Computed values

formula	space group	case	method	remark	result	experimental value
tetragonal Na2Mn2PAs	P4mm	-	DFT-PBEsol	-	average volume per atom 18.3 Å3/atom	-
cubic perovskite KFeF3	-	-	DFT-PBEsol	not the ground state	density 3.702 g cm⁻³; average nearest-neighbor distance 2.212 Å; cell parameter a 4.085 Å; average nearest-neighbor distance at the 6-coordinate Fe site 2.042 Å	a = 4.121 Å (cubic perovskite)
BiSb3Te6	R3m	+0.5% biaxial strain in the (0001) plane	PBE+D3(BJ)	-	calculated bandgap 0.00 eV	unstrained BiSb3Te6 (alloy, R-3m): band gap 0.17 eV (FTIR absorption edge)
rhombohedral NiBr2	R-3m	+2.4% biaxial strain in the (0001) plane, other dimensions held	DFT (LDA)	-	maximum spin magnetic moment on a single atom 1.343 μB	unstrained NiBr2 (R-3m): ordered moment 2 μB (for Ni)
Cu2SeTe	-	two-dimensional structure	DFT-PBEsol	-	formation energy from the elements -0.04 eV/atom	-
2H-CrSe2	-	+1% biaxial strain in the (0001) plane	DFT (LDA)	-	average volume per atom 18.2 Å3/atom	-
Sr2FeI6	Fm-3m	-	DFT (LDA)	-	average volume per atom 31.6 Å3/atom	-
rhombohedral NaPt2S3	R-3m	-	DFT-r2SCAN	-	mh* (harmonic average over directions) 1.159 m0	-
cubic AlSb	F-43m	-	DFT-PBE	-	average volume per atom 30.1 Å3/atom	volume 28.86 Å³/atom (diffraction)
rhombohedral EuFe6Co6C6	R-3m	-	PBE+U	-	formation energy from the elements 0.09 eV/atom	-
Er2Si2O7	C2/m	-	DFT-HSE06	-	maximum spin magnetic moment on a single atom 2.967 μB	ordered moment 6.61 μB (for Er, at 0.32 K, by neutron diffraction, on a powder)
Sn5Ge11	Pm	-	DFT-HSE06	doubtful: the step to a band edge, which was taken from another method's bands, may not hold here	calculated bandgap 0.00 eV	-